| Formula | Space group | Case | Method | Remark | Result | measured |
|---|---|---|---|---|---|---|
| Pb₂HfTiO₆ | I4/m | -3% axial strain in the [100] direction | MACE-MPA-0 (machine-learned potential) | - | volume 13 Å³ per atom | - |
| WMoN₂ | P-3m1 | - | PBE | - | volume 10 Å³ per atom | - |
| Mo | Im-3m | at 20 GPa | LDA | - | volume 14 Å³ per atom | Mo (Im-3m) at ambient pressure: volume 15.57 Å³/atom (diffraction) |
| cubic CsHgCl₃ | - | +1.5% axial strain in the [110] direction | PBE | - | lowest optical phonon at the zone centre (negative if imaginary) 33.40 cm⁻¹ | - |
| LaSc2N3 | P-3m1 | - | PBE | - | volume 14 Å³ per atom | - |
| AuCu₆ | R-3m | - | LDA | - | density of states within about 0.2 eV of the Fermi level 0.296 states/eV per atom | - |
| Rb₂Se₃ | Cmc2₁ | - | PBEsol | - | electron effective mass 0.50 electron masses | - |
| TiO2 | P6222 | - | r2SCAN | - | electron effective mass 1.21 electron masses | TiO2 (anatase, I41/amd): electron mass 1 m_e (smallest effective mass, slightly oxygen-deficient) |
| LuGaO₃ | P6₃/mmc | +0.5% biaxial strain parallel to (0001) | PBEsol | - | volume 12 Å³ per atom | - |
| tantalum pentoxide | Pmmn | -2.25% [010] uniaxial strain, lateral dimensions fixed | HSE06@PBE | - | computed smallest direct gap 4.871 eV | unstrained Ta2O5 (Amm2): band gap 4.0 eV (powder, diffuse reflectance) |
| Sr₂SbVO₆ | P4/mmm | - | SCAN | - | density of states within about 0.2 eV of the Fermi level 0.234 states/eV per atom; spin polarisation near the Fermi level 81.53 %; largest spin moment on one atom 1.594 μB | - |
| HfZrSnSe₆ | P3m1 | - | PBE+D3(BJ) | doubtful: the gap is so narrow that the bands may be inverted | hole mass (harmonic mean over directions) 0.425 m_e | - |
| ZnNaAgSnSe₄ | C2 | pressurized to 2 GPa | r2SCAN | - | hole mass (harmonic mean over directions) 0.702 m_e | - |
| SnSi7C8 | P3m1 | - | r2SCAN | - | hole mass (harmonic mean over directions) 0.608 m_e | - |
| MnMoN₂ | P6₃/mmc | - | LDA | doubtful | spin polarisation near the Fermi level -3.70 % | - |
| Si₂CGe | P3m1 | - | LDA | - | lowest optical phonon at the zone centre (negative if imaginary) 115.2 cm⁻¹ | - |
| ScCu₃Se₃ | R-3 | +1.5% biaxial strain parallel to (0001) | PBEsol | - | electron effective mass 0.95 electron masses | - |
| Ge₃Si₅C₅Sn₃ | R3m | +4.5% biaxial strain parallel to (0001) | PBE | - | strain normal to the (0001) plane -1.397 % | - |
| alpha-Cs3Sb2Cl9 | P321 | - | HSE06@PBE | - | computed smallest direct gap 2.973 eV | Cs3Sb2Cl9 (orthorhombic beta phase, Pnma): optical gap 2.98 eV (UV-vis diffuse reflectance) |
| germanium phosphide | - | 2D sheet, biaxial in-plane strain ε = +1.2% | PBEsol | doubtful | hole mass (harmonic mean over directions) 1.160 m_e | - |
| HgGaTe₂ | R-3m | - | PET-OMat-S (machine-learned potential) | without LO-TO splitting | highest zone-center phonon 130 cm⁻¹ | - |
| MnRhLi₂ | Fm-3m | pressurized to 3 GPa | r2SCAN | - | computed band gap 0.0 eV | - |
| δ′-niobium nitride | P6₃/mmc | - | PBE | - | formation energy -1.1 eV per atom | NbN (phase not stated): formation enthalpy -1.28 eV/atom (298 K) |
| NiCo₂Ge₂ | P3m1 | - | LDA | - | density of states within about 0.2 eV of the Fermi level 0.820 states/eV per atom | - |